Simulation summary

compound & space group & system & functional & remark & result & experiment \\
\hline
TlI3(010) & Pnma, #62 & 12.4-Å-thick slab & hybrid DFT (HSE06) & - & ionisation energy 6.64 eV & - \\
La2Al2Se & R-3m, #166 & - & DFT (r2SCAN) & - & a 4.388 Å; c lattice constant 24.27 Å; D_calc 5.055 g/cc; nearest-neighbor distance averaged over all atoms 2.886 Å; minimum distance between any two atoms 2.550 Å & - \\
FePtNi2 & P4/mmm, #123 & Pd_Ni defect, 1 of 16 replaced & DFT (r2SCAN) & - & DOS within ~0.4 eV of EF 0.631 states/eV per atom; near-EF spin polarization -59.58 %; total magnetic moment per cell 41.45 μ_B; largest atomic spin magnetic moment 3.318 μ_B & - \\
Sc4FeGa(110) & C2/c, #15 & 12.5-Å-thick slab & DFT (PBEsol) & - & DOS within ~0.2 eV of EF 1.139 states/eV per atom & - \\
Nb2ZnAl3 & P63/mmc, #194 & Ni_Zn defect, 1 of 6 replaced & WC & - & DOS within ~0.4 eV of EF 0.357 states/eV per atom & - \\
Sc3N2 & R-3m, #166 & - & TM & - & DOS within ~0.4 eV of EF 0.576 states/eV per atom & - \\
Sc4CNSe2 & P2/m, #10 & V_C⁰ defect, relative to the pure elements, supercell of 32 atoms & DFT (r2SCAN) & - & defect formation enthalpy ΔHf 2.54 eV & - \\
CuAgBiO4 & P-1 & - & DFT (PBEsol) & - & enthalpy of formation -0.70 eV atom⁻¹ & - \\
YCo2In(001) & Pmma, #51 & 14.1-Å-thick slab & DFT (r2SCAN) & doubtful & E_vac − EF 3.97 eV & - \\
ZrSi2O6 & C2/c, #15 & S_O defect (site 3 of 3), 1 of 24 replaced & r²SCAN+rVV10 & - & computed widest band gap in the vicinity of the Fermi level 4.206 eV; computed energy gap between occupied and unoccupied states 4.206 eV & - \\
TeO3 & P6322, #182 & V_Te⁰ defect, 48-atom supercell & DSH & - & computed widest band gap in the vicinity of the Fermi level 2.957 eV; computed energy gap between occupied and unoccupied states 2.957 eV; total magnetic moment per cell 6 μ_B; largest atomic spin magnetic moment 0.872 μ_B & undoped TeO3 (VF3-type rhombohedral (phase I, beta-TeO3), R-3c): band gap 3.25 eV (powder) \\
CoAg & P-3m1, #164 & - & hybrid DFT (HSE06) & - & DOS within ~0.4 eV of EF 0.284 states/eV per atom; near-EF spin polarization -25.37 %; largest atomic spin magnetic moment 2.234 μ_B & - \\